First-principles data

Q: What does PET-OMAD-S (machine-learned potential) give for tetragonal B2AlAs3 (I-4m2, tetragonal)?
A: The atomic volume is 16.4 Å³ per atom.

Task: estimate the PBE result for orthorhombic MgTe (Cmc2_1, orthorhombic).
Answer: atomic volume 34.4 Å³ per atom
In the lab, MgTe (P63mc) shows a volume of 32.42 Å³/atom (diffraction).

Task: estimate the PET-OMat-S (machine-learned potential) result for ZrScN2 (Pmmn) (2 + 2 superlattice).
Answer: atomic volume 11.8 Å³ per atom

Q: What does rVV10 give for trigonal CuPt2 (P-3m1, trigonal)?
A: The atomic volume is 14.9 Å³ per atom.

Q: What does PBEsol give for CsCl-type AlRu?
A: The atomic volume is 13.2 Å³ per atom.
Experiment gives it a volume of 13.39 Å³/atom (diffraction).

Task: estimate the PET-OMAD-S (machine-learned potential) result for rock-salt ScN (at 6 gigapascals).
Answer: atomic volume 10.8 Å³ per atom
Experimentally, ScN (Fm-3m) at ambient pressure has a volume of 10.94 Å³/atom (diffraction).

Q: What does PBEsol give for Si-II?
A: The atomic volume is 15.0 Å³ per atom.
When Si (Fd-3m) is measured, the volume is 20.02 Å³/atom (300 K, diffraction).

Task: estimate the PBE+rVV10L result for rock-salt CaTe (-1% isotropic strain within the (111) plane).
Answer: atomic volume 31.7 Å³ per atom
When unstrained CaTe (Fm-3m) is measured, the volume is 31.93 Å³/atom (diffraction).

Task: estimate the PBEsol result for orthorhombic Sr2Si (Pnma, orthorhombic).
Answer: atomic volume 32.0 Å³ per atom
Experimentally, it has a volume of 33.35 Å³/atom (diffraction).

Q: What does r²SCAN give for rhombohedral AlGaN2 (R3m, rhombohedral) (-0.8% isotropic strain within the (0001) plane)?
A: The atomic volume is 10.8 Å³ per atom.

Task: estimate the r²SCAN result for tetragonal Nb2TaTiC4 (P4/mmm, tetragonal).
Answer: atomic volume 11.0 Å³ per atom

Q: What does PBEsol give for zinc-blende InP (-0.75% isotropic strain within the (111) plane)?
A: The atomic volume is 25.1 Å³ per atom.
In experiments on unstrained InP (F-43m), the volume is 25.41 Å³/atom (diffraction).

Q: What does PET-OMAD-S (machine-learned potential) give for half-Heusler BiPdY?
A: The atomic volume is 24.3 Å³ per atom.

Task: estimate the MACE-MPA-0 (machine-learned potential) result for rock-salt BaTe (+1% isotropic strain within the (001) plane).
Answer: atomic volume 45.2 Å³ per atom
Experimentally, unstrained BaTe (Fm-3m) has a volume of 42.62 Å³/atom (diffraction).

Q: What does r²SCAN give for PtCu3 (Pm-3m) (-1.2% uniaxial strain along [001])?
A: The atomic volume is 12.5 Å³ per atom.

Task: estimate the PBE result for NaCl-type BaSe (+1% isotropic strain within the (001) plane).
Answer: atomic volume 38.5 Å³ per atom
Experiment gives unstrained BaSe (Fm-3m) a volume of 35.94 Å³/atom (diffraction).

Task: estimate the LDA result for hexagonal PbPt (P6_3/mmc, hexagonal).
Answer: atomic volume 21.7 Å³ per atom
Experiment gives PbPt (P63/mmc) a volume of 21.49 Å³/atom (diffraction).

Q: What does PBE give for B2 AuMg?
A: The atomic volume is 18.1 Å³ per atom.
As measured, it has a volume of 17.31 Å³/atom (diffraction).

Q: What does EAM (force field) give for Ag3Pd (Pm-3m)?
A: The atomic volume is 16.3 Å³ per atom.

Q: What does r²SCAN give for tetragonal IrRu (P4/mmm, tetragonal)?
A: The atomic volume is 13.8 Å³ per atom.

Task: estimate the PBEsol result for B1 CsCl.
Answer: atomic volume 41.1 Å³ per atom
In the lab, it shows a volume of 43.24 Å³/atom (diffraction).

Q: What does EAM (force field) give for W (Im-3m)?
A: The atomic volume is 15.8 Å³ per atom.
Experimentally, it has a volume of 15.85 Å³/atom (diffraction).

Q: What does PBE+D3 give for cubic BN?
A: The atomic volume is 5.9 Å³ per atom.
In the lab, it shows a volume of 5.91 Å³/atom (diffraction).

Q: What does PBE+D3(BJ) give for rock-salt LaS?
A: The atomic volume is 24.6 Å³ per atom.
In the lab, it shows a volume of 24.24 Å³/atom (diffraction).

Task: estimate the GFN1-xTB (tight binding) result for zinc-blende AlP (at 6 gigapascals).
Answer: atomic volume 20.0 Å³ per atom

Q: What does LDA give for rutile-type IrO2 (at 6 gigapascals)?
A: The atomic volume is 10.1 Å³ per atom.
As measured, IrO2 (P42/mnm) at ambient pressure has a volume of 10.68 Å³/atom (diffraction).

Task: estimate the PBE result for body-centered cubic Mo.
Answer: atomic volume 15.8 Å³ per atom
Measurements on it find a volume of 15.58 Å³/atom (diffraction).

Q: What does PET-OMAD-S (machine-learned potential) give for face-centered cubic Pb (at 4 gigapascals)?
A: The atomic volume is 27.7 Å³ per atom.
Experiment gives Pb (Fm-3m) at ambient pressure a volume of 30.33 Å³/atom (diffraction).

Q: What does PBEsol give for cubic ZnLa (Pm-3m, cubic)?
A: The atomic volume is 25.1 Å³ per atom.
Experimentally, it has a volume of 26.37 Å³/atom (diffraction).

Task: estimate the PBEsol result for tetragonal PtK2Br4 (P4/mmm, tetragonal) (+2% isotropic strain within the (001) plane).
Answer: atomic volume 34.1 Å³ per atom

Task: estimate the r²SCAN result for hexagonal close-packed Mg.
Answer: atomic volume 22.4 Å³ per atom
Experimentally, Mg (P63/mmc) has a volume of 23.24 Å³/atom (diffraction).

Q: What does PET-OMAD-S (machine-learned potential) give for MgSc (R-3m)?
A: The atomic volume is 22.6 Å³ per atom.